Simulation summary

Task: estimate the DFT-r2SCAN result for SrTaNiAs2 in I-4m2, tetragonal (remark: without LO-TO splitting).
Answer: highest phonon wavenumber at q = 0 (without LO–TO splitting) 250 cm⁻¹

Q: What does DFT-r2SCAN give for Ag2ZnGeSe3Te in Cm?
A: The mean atomic volume is 26.2 Å³/atom.

Q: What does GAM give for NaMnO2 in P2/c (remark: doubtful: it includes the strain energy of another functional's geometry)?
A: The ΔEf is -1.51 eV/atom.

Task: estimate the sX-LDA result for GeSe2 in R-3m.
Answer: computed electronic band gap 0.00 eV
In the lab, GeSe2 (amorphous) shows an optical gap of 2.2 eV (optical absorption).

Task: estimate the DFT-PBEsol result for ZrNi2In5 in I4/mmm, tetragonal.
Answer: unit-cell parameter a 4.312 Å, cell length c 15.76 Å, crystal density 8.874 g/cm³ and nearest-neighbor distance averaged over all atoms 2.719 Å

Task: estimate the M06-SX result for SrAg4Ge3 in P4/mmm, tetragonal.
Answer: electronic density of states near the Fermi level (within about 0.2 eV) 0.272 states/eV per atom

Q: What does PET-MAD-S 1.6+D3(BJ) (machine-learned potential) give for TiSn3SSe7 in P3m1, trigonal ((0001)-plane biaxial strain: -1.5%)?
A: The mean atomic volume is 24.3 Å³/atom.

Q: What does DFT-HSE06 give for NaCl in R3m?
A: The computed electronic band gap is 6.23 eV.
In the lab, NaCl (Fm-3m) shows a band gap of 8.5 eV.

Task: estimate the DFT-r2SCAN result for Co7CuN2 in P4/mmm.
Answer: net magnetic moment μ 1.16 Bohr magnetons per atom

Task: estimate the PET-MAD-S 1.6 (machine-learned potential) result for Cs2TaCl4I2 in I4/mmm.
Answer: mean atomic volume 35.5 Å³/atom

Task: estimate the vdW-DF-cx result for CO2 in P42/mnm.
Answer: bulk elastic modulus 5 GPa
As measured, CO2 (Pa-3) has a bulk modulus of 6.35 GPa (150 K, adiabatic).

Task: estimate the DFT-HSE06 result for Li3CrO8 in I-42m, tetragonal.
Answer: net magnetic moment μ 0.08 Bohr magnetons per atom

Task: estimate the PBEsol0 result for Sr2CuSb2O8 in C2/m (on the lattice of Sr2CuP2O8).
Answer: computed electronic band gap 3.70 eV

Q: What does DFT-r2SCAN give for Ba2CuO3 in Immm (+2.4% uniaxial strain along [010], other dimensions held)?
A: The nearest-neighbor distance averaged over all atoms is 2.203 Å, the distance from copper to the closest atom in its first coordination shell is 1.914 Å and the d_max from Cu to its first coordination shell is 2.107 Å.

Q: What does DFT-r2SCAN give for Sc2Ge2O7 in C2/m, monoclinic (at p = 9 GPa) (remark: doubtful)?
A: The me* is 2.37 m0.

Q: What does DFT-r2SCAN give for HfZr2TiN4 in C2, monoclinic?
A: The mean atomic volume is 11.4 Å³/atom.